InGa4P4Sb [R3m]
functional: HSE06
calculated band gap Eg: 0.6 eV

hexagonal Ti6InGa [P-6m2], on the lattice of Ti6InBi
functional: r2SCAN
average nearest-neighbor distance: 2.929 Å
average distance from the Ga site to its 12 nearest neighbors: 2.945 Å

tetragonal Rh5Zn [P4/mmm]
functional: PBEsol
atomic volume: 13 Å^3/atom

tetragonal Na2HgS2 [I4/mmm]
functional: SCAN
calculated Eg^dir: 2.183 eV

tetragonal CaCuRuGe2 [I-4m2]
functional: HISS
calculated band gap Eg: 0.0 eV

orthorhombic In3PAs2 [Imm2]
functional: LDA (VWN)
calculated band gap Eg: 0.0 eV
measured: In3PAs2 (alloy, F-43m): band gap = 0.7 eV (0 K, transmission edge and photoluminescence)

tetragonal Be2SSe [P-4m2], at 4.5 GPa
functional: r2SCAN
lowest zone-centre optic mode frequency (negative when imaginary): 191.0 cm⁻¹

tetragonal ScZrV2Bi2 [I4mm]
functional: PBEsol
atomic volume: 20 Å^3/atom